| Compound | Space group | System | Method | Remark | Result | measured |
|---|---|---|---|---|---|---|
| Al₄SnO₈ | #12 | - | rigid-ion Morse (force field) | - | lowest optical phonon frequency at Γ (imaginary shown as negative) 153.5 cm^-1 | - |
| GaBP₂ | #115 | in the AlBP₂ lattice | PW91 | - | calculated energy gap 0.31 eV | - |
| orthorhombic MgSiN2 | Pna21 | - | TPSS | - | calculated lowest direct bandgap 4.412 eV | MgSiN2 (Pna21): smallest direct gap 6.35 eV (film, optical transmittance) |
| Sr₂TiRuO₆ | #123 | +2.4% (100) biaxial strain | DFT-PBEsol | - | net spin moment 0.02 μ_B/atom | - |
| Sc3Al2InN6 | P31m | - | DFT-PBEsol | - | elastic tensor component C13 126.4 GPa; elastic tensor component C33 147.9 GPa; elastic tensor component C44 71.88 GPa; Voigt-Reuss-Hill Poisson ratio ν_VRH 0.334; polycrystalline longitudinal sound velocity 7.394 km/s; transverse acoustic velocity v_T in polycrystalline form 3.693 km/s | - |
| In₃Al₃PAs₅ | #156 | - | DFT-PBE | - | lattice parameter a 4.174 angstrom; lattice constant c 20.61 angstrom; D_calc 4.437 g/cc; mean distance to the closest neighbouring atom 2.507 angstrom | - |
| SnIn | #227 | - | vdW-DF2 | - | cell volume per atom 34.3 A^3/atom | - |
| HfMoN₂ | #174 | +3% strain along [0001], no Poisson relaxation | DFT (r2SCAN) | - | calculated energy gap 0.00 eV | - |
| In₂Al₃NAs₄ | #160 | - | GFN1-xTB (tight binding) | without LO-TO splitting | ω_max(Γ) 533 cm^-1 | - |
| SnSi₄C₃Ge₂ | #160 | - | rev-vdW-DF2 | - | cell volume per atom 15.0 A^3/atom | - |
| ordered Ti₀.₅Hf₀.₅Si | #25 | in the TiTaSi₂ lattice | DFT-PBEsol | - | near-Fermi-level density of states (DOS, window half-width ≈ 0.2 eV) 0.563 states/eV per atom; mean carrier speed at the Fermi energy 4.008 10⁵ m/s | - |
| GeC | #156 | -3% (0001) biaxial strain | PBEsol+D3(BJ) | - | electron effective mass 0.69 m₀ | - |
| EuNb₂O₆ | #123 | +2% [001] uniaxial strain | DFT-PBEsol | - | maximum spin magnetic moment on a single atom 6.420 μ_B; strain-induced change in total energy 5.125 meV per atom; uniaxial tensile stress (negative in compression) 6.053 GPa | - |
| B2 AuZn | Pm-3m | - | DFT (r2SCAN) | - | incompressibility 136 GPa | bulk modulus 138.4 GPa (single crystal, from measured elastic constants) |
| ordered GaP₀.₈As₀.₂ | #119 | - | DFT-PBE | - | D_calc 4.258 g/cc; mean distance to the closest neighbouring atom 2.396 angstrom; lattice parameter a 3.924 angstrom; lattice constant c 27.73 angstrom; mean bond length between the Ga site and its 4 nearest neighbours 2.403 angstrom | - |
| LaCl | #166 | - | DFT (r2SCAN) | - | calculated energy gap 0.00 eV | - |
| LuScTa₂O₈ | #3 | - | DFT-PBEsol | - | cell volume per atom 11.9 A^3/atom | - |
| GeSi₂ | #164 | -3.6% (0001) biaxial strain | PET-MAD-S 1.6 (machine-learned potential) | - | cell volume per atom 19.8 A^3/atom | - |
| Na₂AlInSi₄O₁₂ | #5 | - | DFT-PBE | - | d_min(Si–first shell) 1.600 angstrom; d_max from Si to its first coordination shell 1.673 angstrom | - |
| HfZrN2 | P-3m1 | - | DFT-PBEsol | - | calculated energy gap 0.00 eV | - |
| InGaAlN₃ | #186 | - | DFT (r2SCAN) | - | electron effective mass 0.17 m₀ | - |
| Sr3HfTi2O9 | P-3m1 | +3% biaxial strain in the (0001) plane, other dimensions held | DFT-PBEsol | - | lowest optical phonon frequency at Γ (imaginary shown as negative) -128.1 cm^-1; average electronic part of the relative permittivity 5.660; mean long-wavelength refractive index 2.379; n_e − n_o -0.034 | - |
| IrCo2Ni | Pmmm | - | DFT-PBEsol | not the ground state | near-Fermi-level density of states (DOS, window half-width ≈ 0.2 eV) 1.566 states/eV per atom; mean carrier speed at the Fermi energy 2.371 10⁵ m/s; spin polarisation of the electronic states near the Fermi level -25.75 %; maximum spin magnetic moment on a single atom 1.571 μ_B | - |
| NaAlSTe | Pmm2 | - | DFT-PBEsol | - | cell volume per atom 28.0 A^3/atom | - |
| Si₄Ge₃C | #6 | - | PET-OMAD-S (machine-learned potential) | - | cell volume per atom 18.1 A^3/atom | - |
| In₃GaP₃As | #160 | - | GFN1-xTB (tight binding) | - | cell volume per atom 25.6 A^3/atom | - |
| Hf₂Si₃C₃Sn₂ | #160 | in the Ge₂Si₃C₃Sn₂ lattice | rVV10 | - | calculated energy gap 0.00 eV | - |
| LaLuO₂S | #156 | +0.75% (0001) biaxial strain | SevenNet-l3i5 (machine-learned potential) | - | cell volume per atom 21.7 A^3/atom | - |
| Ba₂PbHf₃O₉ | #123 | at p = 4 GPa | hybrid DFT (HSE06) | - | calculated energy gap 4.73 eV | - |
| Y10Ge3Si3 | P-62m | -2.25% uniaxial strain along [0001], other dimensions held | DFT-PBE | - | strain-induced change in total energy 5.057 meV per atom; uniaxial tensile stress (negative in compression) -2.860 GPa | - |
| TaCu | #12 | -1% [100] uniaxial strain | DFT-PBEsol | - | cell volume per atom 15.0 A^3/atom | - |
| AlPN₂ | #187 | in the AlBN₂ lattice | PBE+D2 | - | near-Fermi-level density of states (DOS, window half-width ≈ 0.2 eV) 0.312 states/eV per atom; mean carrier speed at the Fermi energy 6.993 10⁵ m/s | - |